Calculated properties

Q: What does MACE-MPA-0+D3(BJ) (machine-learned potential) give for ZnCuSn2O6 in No. 8 (remark: doubtful: it relaxed to a cell whose proportions differ from the given one's by over 8%)?
A: The G_VRH is 31.61 GPa, the polycrystalline Young's modulus (Hill) is 82.95 GPa, the polycrystalline Poisson's ratio ν (Hill average) is 0.312, the longitudinal acoustic velocity (polycrystalline average) is 4.310 km/s, the isotropic aggregate VS is 2.253 km/s and the Debye temperature from elastic wave velocities is 324.8 K.

Task: estimate the SevenNet-0 (machine-learned potential) result for sulfur in No. 154 (remark: doubtful: it relaxed to a cell whose proportions differ from the given one's by over 8%).
Answer: G_VRH 1.65 GPa, polycrystalline Young's modulus (Hill) 4.34 GPa and polycrystalline Poisson's ratio ν (Hill average) 0.316
Experimentally, S (Fddd) has a Young's modulus of 19.5 GPa. Experimentally, S (amorphous, glassy) has a Poisson's ratio of 0.379 (273 K). Experimentally, S (orthorhombic, Fddd) has a shear modulus of 5.3 GPa (single crystal, 298 K, isotropic aggregate value).

Q: What does MACE-MPA-0 (machine-learned potential) give for In2AlN3 in P63mc?
A: The frequency of the lowest Γ-point optical mode (negative values denote imaginary frequencies) is 53.86 cm^-1.

Task: estimate the PET-OMat-S (machine-learned potential) result for In3Al3P2As4 in Cm (+0.8% biaxial strain in the (010) plane).
Answer: ΔE vs. the undeformed cell 1.224 meV atom⁻¹ and mean in-plane stress σ∥ (positive = tensile) 0.969 GPa

Q: What does PET-OMat-S (machine-learned potential) give for ZrNb2N3 in No. 71 ((100) in-plane biaxial strain of +1.2%)?
A: The atomic volume is 11.6 Å^3/atom.

Task: estimate the r²SCAN result for B2 TiRu (uniaxial strain ∥ [001]: +3%) (remark: without LO-TO splitting).
Answer: ω_max(Γ) 222 cm^-1

Task: estimate the PBEsol result for silicon.
Answer: K0 94 GPa
Experiment gives it a bulk modulus of 99 GPa (diamond).

Task: estimate the LDA result for CoNiGe2 in No. 26 (uniaxial strain ∥ [010]: -1%).
Answer: atomic volume 12.5 Å^3/atom

Task: estimate the PBE+D3(BJ) result for rutile tin dioxide in No. 136.
Answer: atomic volume 12.8 Å^3/atom
Measurements on it find a volume of 11.97 Å³/atom (diffraction).

Q: What does HSE06 give for ordered MoS0.8Se1.2 in No. 164?
A: The computed band-gap energy is 0.00 eV.

Q: What does PBEsol give for BiScO3 in Pm-3m?
A: The heat of formation is -2.14 eV/atom.

Task: estimate the LDA result for As2Te2Se in No. 160 (remark: doubtful).
Answer: computed band-gap energy 0.16 eV
When As2Te2Se (amorphous) is measured, the optical gap is 0.89 eV (optical absorption edge).

Task: estimate the PBE+D3(BJ) result for As8Te9 in No. 166.
Answer: theoretical density 6.535 g/cc, average nearest-neighbor distance ⟨dNN⟩ 2.827 Å, a-axis length 4.025 Å, c-axis length 94.95 Å and avg. 1NN shell distance (As site) 2.856 Å

Task: estimate the rVV10 result for magnesium oxide.
Answer: theoretical density 3.482 g/cc, average nearest-neighbor distance ⟨dNN⟩ 2.126 Å, a-axis length 4.252 Å and average of the 3 shortest interatomic distances from the Mg site 2.126 Å
In the lab, it shows a density of 3.58 g/cm³ (Irtran 5) and a = 4.213 Å (bulk).

Task: estimate the PBEsol result for ordered Sr0.5Ca0.5RuO3 in No. 44 (+1.5% strain along the [100] axis, no transverse cell relaxation).
Answer: DOS within ~0.2 eV of EF 0.526 states/eV per atom, spin polarization near EF -25.07 %, largest on-site spin moment 0.977 μB, ΔE vs. the undeformed cell 2.009 meV atom⁻¹ and uniaxial normal stress (compression negative) 4.008 GPa

Q: What does PBEsol give for ZnSnSSe in No. 156?
A: The atomic volume is 24.9 Å^3/atom.

Task: estimate the HSE06@PBE result for ordered WSe0.25Te1.75 in No. 156 ((0001) in-plane biaxial strain of -2%).
Answer: computed smallest direct gap 1.443 eV

Q: What does PBE give for ordered Sc0.75In0.25N in No. 12 ((001) in-plane biaxial strain of -1%)?
A: The computed smallest direct gap is 1.485 eV.

Q: What does WC give for wurtzite ZnSe in P63mc (remark: doubtful: it includes the strain energy of another functional's geometry)?
A: The E − EZB is 4.50 meV atom⁻¹.

Q: What does PBEsol give for ordered ZrSn0.5Si0.5O4 in No. 47?
A: The average electron effective mass is 0.50 m₀.

Task: estimate the PBEsol result for ordered PdIn0.5Al1.5 in No. 42 ((100) biaxial strain, ε∥ = +2%, ε⊥ = 0).
Answer: average nearest-neighbor distance ⟨dNN⟩ 2.665 Å, shortest Pd–neighbor distance in the first coordination shell 2.625 Å and first-shell Pd bond distance (max.) 2.803 Å

Q: What does PBEsol give for anti-CdCl2-type cesium oxide ((0001) biaxial strain, ε∥ = -3.6%, ε⊥ = 0)?
A: The average electron effective mass is 0.35 m₀.

Q: What does revPBE+D3(BJ) give for B4N3P in No. 187?
A: The average electron effective mass is 0.07 m₀.

Task: estimate the PBEsol result for ordered Ta0.5Nb0.5VO5 in No. 6.
Answer: directional harmonic mean hole mass ⟨1/mh*⟩⁻¹ 1.986 m₀

Q: What does PET-OMat-S (machine-learned potential) give for PtWO4 in P2/c?
A: The frequency of the lowest Γ-point optical mode (negative values denote imaginary frequencies) is -69.59 cm^-1.

Q: What does rVV10 give for NbSnMo2S8 in No. 187?
A: The DOS within ~0.4 eV of EF is 0.251 states/eV per atom.

Task: estimate the PBE result for a sheet of PtSSe (remark: doubtful).
Answer: electron affinity χ 4.78 eV

Q: What does PBEsol give for Mg2MnFeO6 in No. 123?
A: The magnetic moment per atom is 0.61 μB/atom.

Q: What does r2SCAN+rVV10 give for HfSnSe2Te2 in No. 156?
A: The heat of formation is -0.75 eV/atom.

Task: estimate the SCAN result for a two-dimensional crystal of bismuth sulfide (in-plane εxx = εyy = -2%).
Answer: E_vac − E_VBM 6.05 eV

Task: estimate the GFN1-xTB (tight binding) result for ordered Ga0.8Al0.2As in No. 82 ((001) in-plane biaxial strain of -0.8%).
Answer: ΔE vs. the undeformed cell 0.764 meV atom⁻¹ and mean in-plane stress σ∥ (positive = tensile) -0.678 GPa

Task: estimate the EAM (force field) result for CuAl5 in No. 167.
Answer: frequency of the lowest Γ-point optical mode (negative values denote imaginary frequencies) 76.24 cm^-1